Computed values

| formula | symmetry | method | remark | result | observed |
|---|---|---|---|---|---|
| Ba2PtSn | Cmcm, No. 63 | HSE | - | computed energy gap 0.00 eV | - |
| NiFe2SbO6 | P1, No. 1 | r²SCAN+U | - | computed energy gap 0.87 eV | - |
| LiEuScTe3 | Cmcm, No. 63 | r²SCAN+rVV10 | - | mass per unit volume 5.90 g/cc; formation energy ΔEcp relative to the most competing phases 54 meV/atom; cohesion energy 4.16 eV/atom | - |
| PdGeS | Pca21 | r²SCAN+rVV10 | - | computed band gap volume deformation potential -3.01 eV; pressure coefficient of the energy gap (dE_g/dp) 24.2 meV per GPa; computed direct-gap volume deformation potential aV -4.13 eV | - |
| RbCr2OF5 | I4_1md, No. 109 | r²SCAN+U | - | computed Eg^dir 2.70 eV | - |
| Rb2Sr(O2)2Ne | I-42d, No. 122 | r²SCAN | - | mass per unit volume 4.01 g/cc; formation energy ΔEcp relative to the most competing phases 31 meV/atom; cohesion energy 3.18 eV/atom | - |
| MnWF6 | R-3 | r²SCAN+U | - | enthalpy of formation -2.81 eV/atom | - |
| CrNbO4 | Imma, No. 74 | r²SCAN+U | - | atomic volume 10.7 A^3/atom | - |
| YCo4P3 | P4/mmm | r²SCAN | - | atomic volume 12.7 A^3/atom | - |
| SbI | C2/m, No. 12 | optB86b-vdW | - | mass per unit volume 5.44 g/cc; formation energy ΔEcp relative to the most competing phases 32 meV/atom | - |
| (Se7S)(SCl2)(SeCl2) | P1 | r²SCAN+rVV10 | - | formation energy ΔEcp relative to the most competing phases 89 meV/atom | - |
| YbAs2O4Cl | Pnc2 | r²SCAN | the magnetic order is undecided | net magnetic moment μ 0.12 μ_B/atom | - |
| GdTeCl | Pmmn | r²SCAN+rVV10 | - | largest atomic magnetic moment 6.96 Bohr magnetons; saturation magnetization 0.00 T; energetic preference for ferromagnetism over the lowest-lying alternative ordering -4 meV per magnetic atom | - |
| Cs2BaSrBi2 | Pmn21 | r²SCAN+rVV10 | - | atomic volume 47.4 A^3/atom | - |
| Fe3MoO6 | R3 | r²SCAN+U | - | enthalpy of formation -1.75 eV/atom | - |
| CuInGeSe4 | I-4, No. 82 | HSE | - | computed Eg^dir 1.62 eV | - |
| Sc3SnB | Pm-3m | r²SCAN | - | atomic volume 20.1 A^3/atom | volume 19.10 Å³/atom (diffraction) |
| ScFe2 | Imma | r²SCAN | - | mass per unit volume 5.57 g/cc; formation energy ΔEcp relative to the most competing phases 205 meV/atom; cohesion energy 4.41 eV/atom; total DOS at the Fermi energy 0.58 per eV per atom | - |
| Li3Ni2Ga3 | Pn-3m, No. 224 | r²SCAN | - | mass per unit volume 5.81 g/cc; formation energy ΔEcp relative to the most competing phases 19 meV/atom; cohesion energy 3.17 eV/atom; total DOS at the Fermi energy 0.34 per eV per atom | - |
| K2Cu3CoS4 | C222, No. 21 | r²SCAN | - | enthalpy of formation -0.73 eV/atom | - |
| CuCr4VS8 | Cm, No. 8 | r²SCAN | - | computed Eg^dir 0.68 eV | - |
| FeAs3O6 | R3c, No. 161 | r²SCAN+U | the magnetic order is undecided | net magnetic moment μ 0.00 μ_B/atom | - |
| pyrite-type MnTe2 | Pa-3 | HSE | - | computed energy gap 0.62 eV | - |
| LiHS | Ama2, No. 40 | r²SCAN | - | net magnetic moment μ 0.00 μ_B/atom | - |